Computed values

With PBE+U, we obtain for Eu2Ta2O7 (No. 63) an atomic volume of 14.4 Å^3/atom. As measured, it has a volume of 13.88 Å³/atom (diffraction). Calculations on nickel orthogermanate (No. 227) (at a pressure of 7.5 GPa) with rigid-ion Morse (force field) yield an atomic volume of 9.8 Å^3/atom. With vdW-DF-cx, we obtain for Na2ScBiSe2S2 (No. 10) an atomic volume of 23.4 Å^3/atom. Calculations on Hf2Ti2PdCu (No. 65) (-2.4% equibiaxial strain in (001)) with CHGNet 0.3.0 (machine-learned potential) (remark: doubtful: it relaxed to a cell whose proportions differ from the given one's by over 8%) yield an atomic volume of 17.4 Å^3/atom. With r2SCAN+rVV10, we obtain for Rh3P2 (P-4m2) an atomic volume of 13.8 Å^3/atom. Calculations on Mg4CuGa (No. 97) (+0.8% equibiaxial strain in (110)) with vdW-DF-cx yield an atomic volume of 19.4 Å^3/atom. Calculations on CsPbCO3H (No. 187) with GGA-PBEsol yield an atomic volume of 17.5 Å^3/atom. With MACE-MPA-0 (machine-learned potential), we obtain for CuMnPO5 (No. 2) an atomic volume of 11.8 Å^3/atom. With r²SCAN, we obtain for Ni7Ge (No. 187) (+2.4% equibiaxial strain in (0001)) (remark: doubtful) an atomic volume of 11.1 Å^3/atom. With r²SCAN, we obtain for AlIn2N2P (No. 156) an atomic volume of 16.6 Å^3/atom. With r2SCAN+rVV10, we obtain for Ge2Al2S5 (No. 164) an atomic volume of 18.8 Å^3/atom. With GGA-PBEsol, we obtain for MoAu4 (No. 12) an atomic volume of 16.7 Å^3/atom. With rev-vdW-DF2, we obtain for W2ZrS2Se4 (P3m1) an atomic volume of 21.4 Å^3/atom. Calculations on Mg3WPd12 (P4/mmm) (at 6 GPa) with GGA-PBEsol yield an atomic volume of 14.3 Å^3/atom. With MACE-MPA-0 (machine-learned potential), we obtain for WRu3O8 (No. 12) (at a pressure of 5 GPa) (remark: doubtful: it relaxed to a cell whose proportions differ from the given one's by over 8%) an atomic volume of 11.0 Å^3/atom. Calculations on La6GdSe8 (Fm-3m) (-3.6% biaxial strain in the (001) plane) with GGA-PBEsol yield an atomic volume of 26.9 Å^3/atom. Calculations on InGaAl3Sb5 (No. 8) (+1.6% equibiaxial strain in (001)) with r²SCAN yield an atomic volume of 31.0 Å^3/atom. With MACE-MPA-0 (machine-learned potential), we obtain for InSbTe2 (No. 12) (at a pressure of 4 GPa) an atomic volume of 30.3 Å^3/atom. With r²SCAN, we obtain for TiNb (No. 25) an atomic volume of 17.5 Å^3/atom. Calculations on elemental chlorine (No. 12) with r2SCAN+D3(BJ) (remark: doubtful) yield an atomic volume of 26.9 Å^3/atom. As measured, Cl (Cmce) has a volume of 28.35 Å³/atom (100 K, diffraction). Calculations on MoReS2Te2 (No. 44) (-1.6% equibiaxial strain in (001)) with SevenNet-0 (machine-learned potential) yield an atomic volume of 22.7 Å^3/atom. With SevenNet-0 (machine-learned potential), we obtain for VAl2Mo2C5 (No. 160) an atomic volume of 10.1 Å^3/atom. Calculations on Mg2ZnHgSSe3 (No. 6) (at a pressure of 4 GPa) with HSE06 yield an atomic volume of 23.7 Å^3/atom. With MACE-MPA-0 (machine-learned potential), we obtain for FePtNi14 (No. 38) (-0.75% equibiaxial strain in (100)) an atomic volume of 11.2 Å^3/atom. With HSE06, we obtain for Cr3Zn (Cmmm) an atomic volume of 11.7 Å^3/atom. Calculations on Pt3Si (No. 12) with r²SCAN yield an atomic volume of 14.9 Å^3/atom. Calculations on HgZn4SeTe4 (Cm) (at 4.5 GPa) with GGA-PBEsol yield an atomic volume of 25.9 Å^3/atom. With GGA-PBEsol, we obtain for CaK2I4 (C2/m) an atomic volume of 40.7 Å^3/atom. With r²SCAN, we obtain for AlB4N5 (No. 82) (+3% uniaxial strain parallel to [001]) an atomic volume of 6.8 Å^3/atom. With GGA-PBEsol, we obtain for Pd3Ni3GeSi5 (P4mm) (-2.4% uniaxial strain along [110]) an atomic volume of 12.8 Å^3/atom. With r2SCAN+rVV10, we obtain for Ca2Zn3S3Te2 (No. 160) an atomic volume of 27.5 Å^3/atom. Calculations on Rh6Zn3Al2Ga (No. 65) with PET-OMat-S (machine-learned potential) yield an atomic volume of 13.7 Å^3/atom.